Computed values

[HSEsol] Cr2O3 (R-3c): heat of formation = -2.44 eV atom⁻¹; vs measured: formation enthalpy -272.4 kcal/mol (eskolaite, 298 K)
[rev-vdW-DF2] AlB2-type hafnium diboride: heat of formation = -1.04 eV atom⁻¹; vs measured: formation enthalpy -326.4 kJ/mol
[DFT-PBE] BaNiF4 (Cmc21): heat of formation = -2.81 eV atom⁻¹
[B3LYP] cubic titanium tetrabromide (remark: it relaxed far from the starting structure): heat of formation = -1.48 eV atom⁻¹; vs measured: formation enthalpy -617.98 kJ/mol (298 K)
[DFT-HSE06] (NH4)6Sb4(SO4)3F12 (P3) (remark: it relaxed far from the starting structure): heat of formation = -1.28 eV atom⁻¹
[DFT-r2SCAN] Laves phase CsBi2: heat of formation = -0.35 eV atom⁻¹
[PBE+D3] vanadium(III) chloride (R-3): heat of formation = -1.34 eV atom⁻¹; vs measured: formation enthalpy -580.8 kJ/mol (298 K, standard value quoted from the CRC Handbook)
[rVV10] lanthanum tritelluride (Cmcm): heat of formation = -1.05 eV atom⁻¹
[HSE06+D3] CsCl-type LuIr: heat of formation = -1.06 eV atom⁻¹; vs measured: formation enthalpy -171 kJ/mol, or -0.886 eV/atom (298 K, high temperature calorimetry)
[DFT (LDA)] orthorhombic silicon diselenide: heat of formation = -0.38 eV atom⁻¹; vs measured: formation enthalpy -180 kJ/mol (298 K, thermochemical tables)
[revPBE] KAg2PS4 (I-42m): heat of formation = -0.45 eV atom⁻¹
[DFT-PBE] YAG (Y3Al5O12) (Ia-3d): heat of formation = -3.26 eV atom⁻¹; vs measured: formation enthalpy -7177 kJ/mol (298 K, calorimetry)
[r2SCAN+D4] Cs2Ag2TiS4 (P42/mcm): heat of formation = -1.18 eV atom⁻¹
[DFT-HSE06] Na2O2 (P-62m): heat of formation = -1.06 eV atom⁻¹; vs measured: formation enthalpy -1.307 eV/atom (298 K)
[HSEsol] ZrPt (Cmcm): heat of formation = -1.25 eV atom⁻¹; vs measured: formation enthalpy -190 kJ/mol
[revPBE+D3] Fe2BP3O12 (P6_3/m) (remark: D3 may have made this false): heat of formation = -1.89 eV atom⁻¹